DFT results

ordered GaTe0.5Se0.5 (R3m), -1.5% biaxial strain in the (0001) plane
functional: PBE+D3(BJ)
volume: 27 A^3/atom

hcp Ru (P63/mmc), -1.5% biaxial strain in the (10-10) plane
functional: DFT (PBEsol)
volume: 13 A^3/atom
experiment: unstrained Ru (P63/mmc): volume 13.57 Å³/atom (diffraction)

CTa (P63/mmc)
functional: DFT (PBEsol)
volume: 13 A^3/atom
experiment: CTa (Fm-3m): volume 11.04 Å³/atom (diffraction)

CsLuS2 (P63/mmc)
functional: PET-OMAD-S+D3(BJ) (machine-learned potential)
volume: 26 A^3/atom

Ge2Si2WZr3 (Pm)
functional: SevenNet-0 (machine-learned potential)
volume: 17 A^3/atom

Pb3Y (Pm-3m)
functional: WC
volume: 28 A^3/atom
experiment: volume 28.05 Å³/atom (diffraction)

Al2NP (R3m)
functional: DFT (PBE)
volume: 15 A^3/atom

GeO3Pb (R3c)
functional: SevenNet-l3i5 (machine-learned potential)
volume: 12 A^3/atom
experiment: GeO3Pb (R-3): volume 17.08 Å³/atom (293 K, diffraction)

ordered Sn0.5Ge0.5O2 (I-4m2)
functional: PBE+D3(BJ)
volume: 13 A^3/atom

ordered Zr0.5Ti0.5Ge (Pmmn)
functional: PET-MAD-S 1.6 (machine-learned potential)
volume: 18 A^3/atom

ordered NiGe0.25Si0.75 (Pm), +1.6% biaxial strain in the (001) plane
functional: GFN1-xTB (tight binding)
remark: doubtful: it relaxed to a cell whose proportions differ from the given one's by over 8%
volume: 14 A^3/atom

ordered In0.4Al0.6P0.4As0.6 (R3m), -1% biaxial strain in the (11-20) plane
functional: RPBE
volume: 25 A^3/atom